Calculated properties

Sn2SiGe3 (P3m1), +1% biaxial strain in the (0001) plane by DFT (PBEsol) → a 4.230 Å, c-axis lattice parameter 10.24 Å, density ρ 5.058 g cm⁻³, ⟨d$_{NN}$⟩ 2.530 Å, min. Sn–1NN distance 2.612 Å, distance from tin to the furthest atom in its first coordination sphere 2.653 Å
beta-Ga2O3 (C2/m), -1% biaxial strain in the (100) plane by DFT (PBEsol) → a 12.41 Å, b lattice parameter 3.020 Å, c-axis lattice parameter 5.756 Å, density ρ 5.928 g cm⁻³, ⟨d$_{NN}$⟩ 1.863 Å, min. Ga–1NN distance 1.835 Å [experiment: Ga2O3 (C2/m): a = 4.982, c = 13.433 Å (298 K, on the paper's own axes); unstrained Ga2O3 (β, C2/m): density = 5.88 g/cm³ (X-ray density)]
PbCdSn$_{2}$S$_{4}$ (No. 12), -1.5% biaxial strain parallel to (100) by DFT (PBEsol) → a 13.49 Å, b lattice parameter 3.990 Å, c-axis lattice parameter 6.968 Å, density ρ 6.164 g cm⁻³, ⟨d$_{NN}$⟩ 2.768 Å, min. Cd–1NN distance 2.740 Å
Hf$_{2}$TiSe$_{6}$ (No. 164), +0.8% biaxial strain parallel to (11$\bar{2}$0) by PBE+D3(BJ) → a 3.665 Å, c-axis lattice parameter 18.10 Å, density ρ 6.968 g cm⁻³, ⟨d$_{NN}$⟩ 2.629 Å, min. Se–1NN distance 2.579 Å, distance from selenium to the furthest atom in its first coordination sphere 2.660 Å
TiSn3S5Se3 (P3m1), -2.4% uniaxial strain along [1-100] by PBE+D3(BJ) → a 3.597 Å, c-axis lattice parameter 23.61 Å, density ρ 4.956 g cm⁻³, min. Sn–1NN distance 2.548 Å, distance from tin to the furthest atom in its first coordination sphere 2.675 Å, average lateral strain 0.617 %
orthorhombic tin selenide (No. 62), +2.4% biaxial strain parallel to (100) by rev-vdW-DF2 → a 11.58 Å, b lattice parameter 4.309 Å, c-axis lattice parameter 4.546 Å, density ρ 5.788 g cm⁻³, ⟨d$_{NN}$⟩ 2.774 Å, min. Sn–1NN distance 2.774 Å [experiment: SnSe (low-temperature orthorhombic, Pnma): a = 11.53 Å (Pnma setting, powder XRD, on the paper's own axes); unstrained SnSe (orthorhombic, Pnma): density = 6.18 g/cm³]
Mn2Tl2O5 (Cmc21) by PBE+U → a 3.234 Å, b lattice parameter 10.95 Å, c-axis lattice parameter 13.50 Å
Li$_{8}$ZrO$_{6}$ (No. 148), at 9 GPa by DFT (PBEsol) → a 5.316 Å, density ρ 3.280 g cm⁻³, ⟨d$_{NN}$⟩ 1.877 Å, average of the 6 shortest interatomic distances from the Zr site 2.085 Å [experiment: Li8ZrO6 (R-3) at ambient pressure: density = 2.99 g/cm³]
cesium silver bismuth chloride (No. 225), at 4 GPa by DFT (PBEsol) → a 10.33 Å, density ρ 4.794 g cm⁻³, ⟨d$_{NN}$⟩ 2.765 Å, average of the 6 shortest interatomic distances from the Ag site 2.530 Å [experiment: Cs2AgBiCl6 (cubic double perovskite, Fm-3m) at ambient pressure: a = 10.793 Å (single crystal, 298 K, single-crystal X-ray diffraction)]
Ag2I3 (R-3c), at 3 GPa by r2SCAN meta-GGA → a 7.210 Å, c-axis lattice parameter 19.91 Å, density ρ 6.630 g cm⁻³, ⟨d$_{NN}$⟩ 2.909 Å, min. Ag–1NN distance 2.909 Å, distance from silver to the furthest atom in its first coordination sphere 2.934 Å
Si$_{2}$CGe (No. 6), -0.75% biaxial strain parallel to (001) by DFT (PBEsol) → a 6.165 Å, b lattice parameter 3.377 Å, c-axis lattice parameter 8.472 Å, density ρ 3.977 g cm⁻³, ⟨d$_{NN}$⟩ 2.022 Å, min. C–1NN distance 1.889 Å
ordered Hf$_{0.25}$Ti$_{0.75}$N (No. 65), +3% biaxial strain parallel to (100) by r2SCAN meta-GGA → a 5.995 Å, b lattice parameter 8.899 Å, c-axis lattice parameter 3.154 Å, density ρ 7.462 g cm⁻³, ⟨d$_{NN}$⟩ 2.171 Å, min. Ti–1NN distance 2.155 Å
AlGe$_{2}$TaO$_{6}$ (No. 225), at 5 GPa by DFT (PBEsol) → a 7.593 Å, density ρ 6.816 g cm⁻³, ⟨d$_{NN}$⟩ 2.025 Å, min. Al–1NN distance 1.847 Å, distance from aluminum to the furthest atom in its first coordination sphere 1.847 Å, relative volume change -2.367 %
Be$_{5}$Hf (No. 191) by DFT (PBEsol) → a 4.501 Å, c-axis lattice parameter 3.423 Å, density ρ 6.181 g cm⁻³, ⟨d$_{NN}$⟩ 2.224 Å [experiment: a = 4.534, c = 3.471 Å (CaZn5 type, X-ray diffraction), density = 6.006 g/cm³ (X-ray density)]
Ba$_{2}$LaTaO$_{6}$ (No. 12) by DFT (PBEsol) → a 10.48 Å, b lattice parameter 6.063 Å, c-axis lattice parameter 6.148 Å, density ρ 7.173 g cm⁻³, ⟨d$_{NN}$⟩ 2.178 Å, β (conventional cell) 125.1 deg
Hf$_{4}$NbN$_{5}$ (No. 139), +3% biaxial strain parallel to (001) by DFT (PBEsol) → a 3.255 Å, c-axis lattice parameter 22.19 Å, density ρ 12.39 g cm⁻³, ⟨d$_{NN}$⟩ 2.204 Å, min. N–1NN distance 2.161 Å, distance from nitrogen to the furthest atom in its first coordination sphere 2.302 Å